Simulation summary

Q: What does DFT-r2SCAN give for Sr3Sc2O6 in I4/mmm, No. 139?
A: The ΔHf is -3.38 eV per atom.

Task: estimate the r²SCAN+D3(BJ) result for MgZnPb2Br8 in C2/m, No. 12.
Answer: average bond length from Mg to its 6 closest atoms 2.712 Å and average bond length from Zn to its 6 closest atoms 2.660 Å

Q: What does DFT (LDA) give for α-Ti (+4.5% [11-20]/[1-100] shear strain) (remark: without LO-TO splitting)?
A: The highest phonon wavenumber at q = 0 (without LO–TO splitting) is 207 1/cm.

Q: What does DFT-r2SCAN give for rock-salt ZrN (+1.6% equibiaxial strain in (110), other strain components zero)?
A: The DOS within ~0.2 eV of EF is 0.335 states/eV per atom, the average Fermi velocity is 10.10 10⁵ m/s, the ħω_p (directional average) is 8.641 eV, the orientationally averaged ρλ figure of merit is 6.915 10⁻¹⁶ Ω m², the ΔE vs. the undeformed cell is 11.43 meV per atom and the average in-plane stress (σxx + σyy)/2 (tensile > 0) is 9.161 GPa.
Experimentally, ZrN (Fm-3m) has a plasma energy of 8.08 eV (film, Drude-Lorentz fit to a published dielectric function).

Task: estimate the DFT-PBEsol result for K3RbPd2H4 in Amm2, No. 38.
Answer: electron effective mass 0.30 m0

Q: What does DFT-r2SCAN give for ordered Si0.125Ge0.875 in I-42m, No. 121?
A: The frequency of the lowest Γ-point optical mode (negative values denote imaginary frequencies) is 87.87 1/cm.

Task: estimate the DFT-HSE06 result for Ba2GaNbO6 in Fm-3m, No. 225.
Answer: calculated E_gap 4.81 eV

Task: estimate the DFT-PBEsol result for LiBiS2 in R-3m, No. 166 (+1.5% equibiaxial strain in (0001)).
Answer: calculated minimum direct band gap 1.206 eV